HISS+SOC predicts that H1 N1 Sr2 (space group P-3m1, no. 164) (with the lattice vectors of Ba2NH) (remark: without LO-TO splitting) has a highest Γ-point phonon frequency of 601 1/cm. r²SCAN predicts that C2 V2 Zr1 (space group Immm, no. 71) (with the lattice vectors of TiV2C2) (remark: without LO-TO splitting) has a highest Γ-point phonon frequency of 744 1/cm. PET-OMat-S (machine-learned potential) gives B4 In1 P4 Sb1 (space group I-4, no. 82) (remark: without LO-TO splitting) a highest Γ-point phonon frequency of 689 1/cm. WC gives Cd1 Ga2 Pt2 (space group P-3m1, no. 164) (remark: without LO-TO splitting) a highest Γ-point phonon frequency of 226 1/cm. PET-MAD-S 1.6+D3(BJ) (machine-learned potential) gives trigonal Se (under +1.12% shear between [0001] and [1-100]) (remark: without LO-TO splitting) a highest Γ-point phonon frequency of 221 1/cm. Measurements on unstrained Se (trigonal, P3121) find a highest zone-centre phonon of 237 cm⁻¹ (A1 Raman). PBEsol predicts that Mg6CdZn (space group I4/mmm) (remark: without LO-TO splitting) has a highest Γ-point phonon frequency of 238 1/cm. r²SCAN predicts that Ag1 Cu1 Ti1 (space group I4mm, no. 107) (with the lattice vectors of ZrAgCu) (remark: without LO-TO splitting) has a highest Γ-point phonon frequency of 196 1/cm. PET-OMat-S (machine-learned potential) gives Ti2PdNi3Al2 (space group P-4m2) (+1.5% shear strain between [001] and [100]) (remark: without LO-TO splitting) a highest Γ-point phonon frequency of 329 1/cm. PBEsol gives C6 Pb1 Si5 (space group Pmm2, no. 25) (remark: without LO-TO splitting) a highest Γ-point phonon frequency of 877 1/cm. EAM (force field) gives WNi4 (space group R-3m) (on the lattice of WPd4) (remark: without LO-TO splitting) a highest Γ-point phonon frequency of 139 1/cm. PBEsol gives CdHgZn3Se5 (space group Imm2) (remark: without LO-TO splitting) a highest Γ-point phonon frequency of 225 1/cm. PET-OMAD-S (machine-learned potential) gives Nb2 W3 (space group R-3m, no. 166) (remark: without LO-TO splitting) a highest Γ-point phonon frequency of 239 1/cm. PBEsol gives Al5 C3 N1 (space group P63mc, no. 186) (+1% uniaxial strain parallel to [11-20]) (remark: without LO-TO splitting) a highest Γ-point phonon frequency of 864 1/cm. Experiment gives unstrained Al5 C3 N1 (P63mc) a highest zone-centre phonon of 855 cm⁻¹ (powder, Raman backscattering). r²SCAN gives Cs1 Rb3 Te2 (space group P-4m2, no. 115) (remark: without LO-TO splitting) a highest Γ-point phonon frequency of 85 1/cm. AM05 predicts that Ti2AlRh (space group P4/mmm) (remark: without LO-TO splitting) has a highest Γ-point phonon frequency of 365 1/cm. PET-OMAD-S (machine-learned potential) predicts that CdHfO3 (space group R-3) (+2.4% biaxial strain in the (10-10) plane, other dimensions held) (remark: without LO-TO splitting) has a highest Γ-point phonon frequency of 609 1/cm.